{"compound": "vacancy-ordered double perovskite rubidium hexabromostannate(IV)", "method": "GLLB-SC", "conduction-band effective mass [mₑ]": 0.41}
{"compound": "ordered MoS₀.₅Se₁.₅", "system": "two-dimensional (2D) nanosheet, +0.75% equibiaxial in-plane strain", "method": "PBE0@PBE", "remark": "doubtful", "EA [eV]": 3.60}
{"compound": "tetragonal Ti₂CuAl", "space_group": "P4/mmm", "method": "PET-OMat-S (machine-learned potential)", "lowest zone-centre optic mode frequency (negative when imaginary) [cm⁻¹]": 159.7}
{"compound": "hexagonal SrAuAs", "space_group": "P6₃/mmc", "method": "vdW-DF-C09", "volume [A^3/atom]": 24.4}
{"compound": "trigonal TaSiC₂", "space_group": "P3m1", "system": "P3m1 atomic arrangement with 12% mixed pairs", "method": "PET-OMAD-S (machine-learned potential)", "volume [A^3/atom]": 12.2}
{"compound": "orthorhombic Fe₃Co₄PtNi₄", "space_group": "Pmm2", "method": "vdW-DF-C09", "remark": "doubtful: it includes the strain energy of another functional's geometry", "ΔHf [eV atom⁻¹]": -0.07}
{"compound": "CdHgBe2S4", "space_group": "P3m1", "system": "-1.5% uniaxial strain along [0001]", "method": "PBE+rVV10L", "volume [A^3/atom]": 19.7}
{"compound": "Pb4Te3Se", "space_group": "Pm-3m", "system": "+1% uniaxial strain along [110]", "method": "PET-MAD-S 1.6 (machine-learned potential)", "elastic strain energy [meV atom⁻¹]": 0.385, "uniaxial stress (+ tensile, − compressive) [GPa]": 0.348}
{"compound": "α-quartz GeO2", "space_group": "P3121", "method": "LDA", "remark": "without LO-TO splitting", "highest Γ-point phonon frequency [cm⁻¹]": 914, "experiment": "highest zone-centre phonon 960 cm⁻¹ (Raman)"}
{"compound": "SnSiO4", "space_group": "Cmmm", "system": "at 6 GPa", "method": "rigid-ion Morse (force field)", "volume [A^3/atom]": 9.9}
{"compound": "cubic VMn₂Tl", "space_group": "Fm-3m", "system": "cell parameters taken from VMn₂Al", "method": "r2SCAN", "remark": "doubtful", "C12 [GPa]": 171.9, "C44 [GPa]": 97.53, "highest spin magnetic moment among all atomic sites [μB]": 3.320, "Poisson's ratio from the Hill-averaged bulk and shear moduli": 0.378, "longitudinal sound speed in the polycrystalline material [km/s]": 4.753, "transverse wave speed cT in a polycrystalline solid [km/s]": 2.103}
{"compound": "monoclinic CuInW₂O₈", "space_group": "C2/c", "system": "+2.4% (100) biaxial strain, out-of-plane dimension fixed", "method": "PET-OMAD-S (machine-learned potential)", "elastic strain energy [meV atom⁻¹]": 11.89, "mean in-plane normal stress in the tension-positive convention [GPa]": 6.502}
{"compound": "trigonal Pb₃Ge₂Sn", "space_group": "P3m1", "method": "PET-MAD-S 1.6 (machine-learned potential)", "VRH shear modulus G [GPa]": 17.20, "Young's modulus E in the Hill approximation [GPa]": 45.41, "C11 [GPa]": 66.98, "C12 [GPa]": 31.28, "C13 [GPa]": 28.15, "C33 [GPa]": 69.76}
{"compound": "Ga3ScO6", "space_group": "R3", "method": "rSCAN", "hole effective mass (harmonic mean over directions) [mₑ]": 1.886}
{"compound": "trigonal carborundum", "space_group": "P3m1", "method": "GFN1-xTB (tight binding)", "C33 [GPa]": 451.9, "C44 [GPa]": 115.4, "Poisson's ratio from the Hill-averaged bulk and shear moduli": 0.228, "empirical Vickers hardness estimate [GPa]": 20.43, "longitudinal sound speed in the polycrystalline material [km/s]": 11.42, "transverse wave speed cT in a polycrystalline solid [km/s]": 6.775, "experiment": "SiC (6H, P63mc): Poisson's ratio 0.17; SiC (P63mc): transverse speed of sound 7.64 km/s (ceramic, pressureless sintered Enhanced Hexoloy, residual porosity, density 3.156 g/cm3, ultrasonic); SiC (phase not stated): hardness 2500 kgf/mm², or 24.52 GPa, longitudinal speed of sound 11.82 km/s (ceramic, 293 K, sintered)"}
{"compound": "C", "space_group": "Fd-3m", "method": "PBE+SOC", "calculated minimum direct band gap [eV]": 5.611, "experiment": "smallest direct gap 7.3 eV (ultraviolet reflectance with Kramers-Kronig analysis)"}
{"compound": "ScInSi2O7", "space_group": "C2", "method": "SevenNet-0 (machine-learned potential)", "ΔHf [eV atom⁻¹]": -2.74}
{"compound": "tetragonal ordered CoGa₀.₅Al₀.₅", "space_group": "P4/mmm", "system": "uniaxial strain ε = +3% along [110]", "method": "LDA", "N(E) within ~0.2 eV of EF [states/eV per atom]": 0.545, "avg. Fermi velocity vF [10⁵ m/s]": 2.517}
{"compound": "ordered Sb₂Se₂.₅S₀.₅", "system": "two-dimensional (2D) nanosheet, uniaxial ΔL/L0 = -0.8% along the in-plane direction orthogonal to a shortest lattice vector", "method": "PBEsol", "EA [eV]": 4.74}
{"compound": "cubic ordered Mg₀.₇₅Zn₀.₂₅Te", "space_group": "P-43m", "system": "(111) in-plane biaxial strain of -2%", "method": "PBE", "conduction-band effective mass [mₑ]": 0.16}
{"compound": "orthorhombic NbWGeSi₃", "space_group": "Amm2", "system": "(100) in-plane biaxial strain of +3.6%", "method": "PBE", "N(E) within ~0.2 eV of EF [states/eV per atom]": 0.292, "elastic strain energy [meV atom⁻¹]": 50.10, "mean in-plane normal stress in the tension-positive convention [GPa]": 13.77}
{"compound": "monoclinic ordered MoS₀.₂₅Se₁.₇₅", "space_group": "Pm", "system": "[100] axis strained by +2%, remaining dimensions unchanged", "method": "GFN1-xTB (tight binding)", "remark": "doubtful: it relaxed to a cell whose proportions differ from the given one's by over 8%", "calculated minimum direct band gap [eV]": 0.990}
{"compound": "rhombohedral PbSnSTe", "space_group": "R3m", "system": "at 0.5 GPa", "method": "PBE", "remark": "without LO-TO splitting", "highest Γ-point phonon frequency [cm⁻¹]": 160}
{"compound": "orthorhombic ordered Ga₀.₇₅Al₀.₂₅Sb", "space_group": "Amm2", "method": "PET-MAD-S 1.6 (machine-learned potential)", "volume [A^3/atom]": 29.1}
{"compound": "antifluorite lithium sulphide", "system": "+2% (001) biaxial strain, out-of-plane dimension fixed", "method": "PBEsol", "remark": "without LO-TO splitting", "highest Γ-point phonon frequency [cm⁻¹]": 379, "experiment": "unstrained Li2S (Fm-3m): highest zone-centre phonon 373 cm⁻¹ (powder, Raman spectroscopy)"}
{"compound": "cubic AuInV₄Se₈", "space_group": "F-43m", "method": "MACE-MPA-0 (machine-learned potential)", "VRH shear modulus G [GPa]": 13.38, "Young's modulus E in the Hill approximation [GPa]": 37.59, "C11 [GPa]": 76.91, "C12 [GPa]": 60.03, "C44 [GPa]": 18.22}
{"compound": "rhombohedral MoSeTe", "space_group": "R3m", "system": "[1-100], [0001] shear strain component = +4.5%", "method": "PBE+D3(BJ)", "hole effective mass (harmonic mean over directions) [mₑ]": 1.050, "elastic strain energy [meV atom⁻¹]": 4.252, "τ [GPa]": 1.460}
{"compound": "rhombohedral Mg₆ZnO₇", "space_group": "R-3m", "system": "(0001) in-plane biaxial strain of +1.2%", "method": "PBE", "calculated minimum direct band gap [eV]": 3.246}
{"compound": "chalcopyrite copper gallium selenide", "space_group": "I-42d", "system": "(001) in-plane biaxial strain of +1.6%", "method": "r2SCAN", "calculated electronic band gap [eV]": 0.45, "experiment": "unstrained CuGaSe2 (chalcopyrite, I-42d): band gap 1.68 eV (300 K)"}
{"compound": "orthorhombic CoFe", "space_group": "Amm2", "method": "optB88-vdW", "ΔHf [eV atom⁻¹]": 0.01}
{"compound": "trigonal ZrGeSi₂O₈", "space_group": "P3m1", "method": "PBE0@PBE", "calculated electronic band gap [eV]": 6.73}
{"compound": "Mg4Cl5F3", "space_group": "P-43m", "method": "r2SCAN", "remark": "doubtful", "hole effective mass (harmonic mean over directions) [mₑ]": 0.785}